Calculated properties

| Compound | Symmetry | Method | Hydrostatic bulk modulus [GPa] | experimental value |
|---|---|---|---|---|
| orthorhombic CaLa3Al2 | Pmc21, no. 26 | DFT-r2SCAN | 37.6 | - |
| orthorhombic AgZn2F5 | Cmcm, no. 63 | DFT-r2SCAN | 66.7 | - |
| triclinic Zr9VO20 | P1, no. 1 | r²SCAN+U | 126 | - |
| La2ZnO4 | Pnma | DFT-r2SCAN | 90.8 | - |
| monoclinic Y2Bi2O7 | P21, no. 4 | DFT-r2SCAN | 108 | - |
| tetragonal YbCuAs2 | P4/nmm, no. 129 | DFT-r2SCAN | 78.3 | - |
| NASICON-type KSn2(PO4)3 | - | DFT-r2SCAN | 57.1 | - |
| baddeleyite (ZrO2) | - | DFT-r2SCAN | 176 | bulk modulus = 159 GPa (powder, 298 K, synchrotron X-ray diffraction under hydrostatic pressure) |